PBEsol predicts that a film with its surfaces parallel to the (100) planes of Ba$_{2}$SnPbO$_{6}$ (about 9 Å thick, with sulfur in place of the outermost oxygen) has an electron affinity of 6.38 eV.
PW91 predicts that MgZn$_{3}$O$_{4}$ [#221] has a theoretical widest gap near the Fermi level of 1.245 eV and a theoretical gap between filled and empty levels of 1.245 eV. Experimentally, Mg0.25Zn0.75O (alloy, wurtzite, P63mc) has a band gap of 3.8 eV (film, 300 K, optical absorption).
LDA gives the (0 0 1) facet of Ti$_{3}$CN$_{2}$ [#139] (t$_{film}$ = 19.1 Å) a work function of 3.44 eV.
r2SCAN predicts that crednerite CuMnO$_{2}$ (remark: not the ground state) has a density of states within about 0.4 eV of the Fermi level of 0.060 states/eV per atom, a spin polarisation near the Fermi level of 98.94 % and a largest spin moment on one atom of 3.308 μB. When it is measured, the ordered moment is 3.03 μB (for Mn, 4 K, neutron powder diffraction).
PBE gives Bi$_{4}$Sb$_{2}$STe$_{8}$ [#12] (remark: doubtful: it includes the strain energy of another functional's geometry) a formation energy of -0.21 eV/atom.
LDA predicts that the (11-20) surface of Ge3SSeTe [P3m1] (4.0 Å film) has an ionization potential of 4.98 eV.
PBEsol gives a (110) film of RuTi (about 9 Å thick) a work function of 4.65 eV.
PBE gives RhCuAl$_{4}$ [#97] a density of states within about 0.2 eV of the Fermi level of 0.400 states/eV per atom.
HSE06@PBE predicts that the (1 0 0) facet of ZrOSe [#129] (t$_{film}$ = 7.3 Å) has an electron affinity of 3.35 eV.
r2SCAN gives the (110) surface of PbSn4Se5 [I4/mmm] (12.0 Å film) an electron affinity of 3.41 eV.
r2SCAN predicts that the (10-10) surface of TaN [P-62m] (15.1 Å film) has a density of states within about 0.2 eV of the Fermi level of 0.304 states/eV per atom.
RPBE predicts that the (11-20) facet of O3-NaScO$_{2}$ (t$_{film}$ = 4.7 Å) (remark: doubtful: it includes the strain energy of another functional's geometry) has a surface energy of 1.52 J/m2.
HSE06@PBE predicts that the (1 0 0) facet of β-Ga$_{2}$O$_{3}$ [#12] (t$_{film}$ = 11.9 Å) has an ionization potential of 8.37 eV.
LDA gives Y$_{2}$ScAl$_{3}$N$_{6}$ [#12] a volume of 10.6 Å³/atom.
PBE gives MgS [#186] a volume of 23.1 Å³/atom. In the lab, MgS (Fm-3m) shows a volume of 17.61 Å³/atom (diffraction).
PBEsol gives the (1 1 0) facet of NbP [#109] (t$_{film}$ = 8.2 Å) a mean distance to the nearest neighbour of 2.461 Å, a distance between the film's outermost nuclei of 7.151 Å and a shortest distance between two atoms of 2.380 Å.
WC gives the (0 1 0) facet of Cs$_{4}$NF [#12] (t$_{film}$ = 9.0 Å) (remark: doubtful) a density of states within about 0.2 eV of the Fermi level of 0.330 states/eV per atom.
PBE+D3(BJ) gives S-site P (next to 3 Ti) in TiSnS$_{4}$ [#164] (-0.8% (0001) epitaxial strain, dopant fraction 1/16) a substitution energy of 2.13 eV.
r2SCAN predicts that the (0 0 1) facet of InCl [#63] (t$_{film}$ = 11.3 Å) has a mean distance to the nearest neighbour of 2.799 Å, a distance between the film's outermost nuclei of 8.611 Å and a shortest distance between two atoms of 2.704 Å.
PET-MAD-S 1.6 (machine-learned potential) predicts that Y$_{2}$ScInN$_{4}$ [#8] has a formation energy of -1.52 eV/atom.
PBE+D3(BJ) predicts that SnGe$_{3}$S$_{7}$Se [#156] has a density of 4.333 g/cm³, a mean distance to the nearest neighbour of 2.475 Å, a lattice constant a of 3.502 Å, a lattice constant c of 23.10 Å, a mean distance from Sn to its 6 nearest neighbours of 2.538 Å and a mean distance from Ge to its 6 nearest neighbours of 2.459 Å.
PBEsol predicts that a neutral Ga vacancy (site 2 of 2) in InGa$_{2}$Al$_{2}$N$_{5}$ [#8] (30-site supercell) has a mean outward shift of the defect site's first shell of neighbours of 0.215 Å and a largest shift of a host atom of 0.237 Å.
PET-OMat-S (machine-learned potential) gives the (0 0 1) facet of VO$_{2}$(B) [#12] (t$_{film}$ = 12.3 Å) a surface energy of 0.57 J/m2.
SevenNet-l3i5 (machine-learned potential) gives PtNiGeSi [#31] a formation energy of -0.52 eV/atom.